First-principles data

| crystal | symmetry | system | measured | functional | remark | result |
|---|---|---|---|---|---|---|
| SrNi2Ge2 | I4/mmm, tetragonal | - | - | r2SCAN | - | D_calc 6.52 g/cc; energy relative to competing phases -22 meV atom⁻¹; cohesive energy Ec 4.29 eV atom⁻¹; density of states at the Fermi level 0.59 per eV per atom |
| Cs2Rh3Pb5 | R-3m, rhombohedral | - | - | PBE | - | formation energy from the elements -0.12 eV atom⁻¹ |
| Pt3Cd | Pmma, orthorhombic | - | - | PBE | - | net spin moment 0.00 μB per atom |
| Cs2PbO2 | P21/c | - | - | r2SCAN+rVV10 | - | volume per atom 27.5 A^3/atom |
| Rh6PbGe3Sb | P-6m2, hexagonal | - | - | r2SCAN | - | D_calc 10.83 g/cc; cohesive energy Ec 4.95 eV atom⁻¹; density of states at the Fermi level 0.578 per eV per atom |
| Pt/Pd/Rh(111) surface strained by −1% | - | - | - | Our DFT code (PBE) | - | d-band centroid -2.47 eV; lowest second-layer exchange energy 0.06 eV; deviation of OH above the scaling line 0.24 eV; oxygen reduction overvoltage 0.481 V; overpotential for the hydrogen evolution reaction 0.20 V |
| Pt3PbH | Pm-3m, cubic | - | - | r2SCAN+rVV10 | - | net spin moment 0.00 μB per atom |
| AlN:Mg,In ([Mg] = 10^19 cm⁻³, [In] = 10^19 cm⁻³) grown at 700 °C with anion share 1 | - | - | - | VASP (PBEsol with hybrid band edges) | - | acceptor binding energy 1.22 eV |
| trigonal yttrium oxyfluoride | - | - | - | r2SCAN+rVV10 | - | average electron effective mass 1.37 m0 |
| BaNiGe | Pnma, orthorhombic | (101) surface plane, no spin | - | r2SCAN | - | surface energy per unit area 0.67 J m-2 |
| 4H-SiC, doped with 10^18.4 cm⁻³ Al, grown at 1700 °C with anion share 1 and 10^−1 bar of hydrogen, annealed at 1200 °C | - | - | - | VASP (PBEsol with hybrid band edges) | hydrogen from H2 or its compound with the anion, whichever gives it the lower chemical potential; in holes, at the solubility limit | log10 of the maximum achievable doping in cm⁻³ 17.19 |
| Ag | Fm-3m | (111) surface | Ag (Fm-3m): mean surface energy = 1.14 J/m² (crystal-vapor) | r2SCAN+rVV10 | - | surface energy per unit area 1.18 J m-2 |
| PtAu | R-3m, rhombohedral | (01-12) surface plane | - | PET-MAD (on structures that it relaxed, not DFT) | - | dissociative adsorption barrier of gas-phase H2O (MLIP, on MLIP-relaxed structures) 0.69 eV; ΔE‡(H2O* dissociation, MLIP//MLIP) 1.08 eV |
| Pt2Al | Fm-3m, cubic | - | - | r2SCAN+rVV10 | - | net spin moment 0.00 μB per atom |
| Cs2CuAuS2 | C2/m | - | - | r2SCAN+rVV10 | - | net spin moment 0.00 μB per atom |
| Mo3S6I2 | P-62m, hexagonal | - | - | DD-r2SCANH with spin-orbit coupling | - | DD-r2SCANH minimum direct gap minus fundamental gap 0.00 eV |
| configuration 399624 of 1 Cl and 2 Ge on Si(001) | - | - | - | r2SCAN | - | relative energy (starting structure = 0) -1.76 eV |
| RbPbF3 | Pnma | - | - | LDA | - | volume per atom 19.4 A^3/atom |
| Ta-doped WS2 (10^15.6 cm⁻³) grown at 900 °C with an anion share of 0 | - | - | - | VASP (PBEsol) | an upper limit | compensating charge density (log10 of the value in cm⁻³) 12 |
| Ac2AsO2 | Cmce | - | - | PBEsol | - | volume per atom 23.9 A^3/atom |
| GaAs–40% AlAs solid solution with 10^19 cm⁻³ Be doping, grown at 650 °C (anion share 0.3) | - | - | - | Our DFT code (r2SCAN) | - | log10 of the free hole concentration p in cm⁻³ 19.00; acceptor binding energy 0.0352 eV; thermodynamic supersaturation -0.133 eV |
| LaZn2 | Imma | (011) surface | - | RPBE | - | DFT-RPBE NH3 dissociation barrier starting from the gas-phase molecule 0.39 eV; dissociation barrier of adsorbed NH3 (RPBE) 0.93 eV; DFT-RPBE transition state energy for dissociative chemisorption of NH3 0.39 eV; DFT-RPBE adsorption energy Ead of molecularly adsorbed NH3 -0.54 eV; E_ads(dissociated NH3, adjacent fragments, RPBE) -0.74 eV |
| Se–Al in 4 µm of silicon, doped to 5e14 cm⁻³ | - | - | - | VASP (PBE, full mesh) | - | first trap energy level (ET − EV) 0.767 eV; depth of the last defect level below the CBM 0.387 eV; decimal logarithm of the dark-current density Jd -17.7 A/cm² |
| AcScO3 | R-3c, rhombohedral | - | - | r2SCAN | - | computed bandgap 4.60 eV |
| InAsO3 | R-3, rhombohedral | (0001) surface plane | - | r2SCAN+rVV10 | - | semilocal ionisation potential IP = E_vac − EV 4.18 eV; semi-local DFT electron affinity (EA) 3.47 eV |
| Mg2InNbO6 | R3, rhombohedral | - | - | r2SCAN | - | net spin moment 0.00 μB per atom |
| 20 µm film of 4H-polytype BN doped to 4 × 10¹⁵ per cm³ | - | - | - | PBEsol | - | ΔE vs. binaries 6.9 meV atom⁻¹ |
| copper thiophosphate (Cu3PS4) | I-42m, tetragonal | - | - | an optimally tuned hybrid with spin-orbit coupling | - | computed bandgap 1.63 eV |
| Cs2YbI2Cl2 | I4/mmm, tetragonal | (110) surface plane | - | r2SCAN+rVV10 | - | surface energy per unit area 0.41 J m-2 |
| mercury indium sulfide thiospinel | - | - | volume = 22.57 Å³/atom (diffraction) | r2SCAN+rVV10 | - | volume per atom 23.1 A^3/atom |
| Cs2PbB6O12 | P-3, trigonal | - | - | r2SCAN+rVV10 | - | volume per atom 14.9 A^3/atom |
| Ga2Al3Ge3Te4 | R-3m, rhombohedral | - | - | r2SCAN+rVV10 | - | computed bandgap 0.00 eV |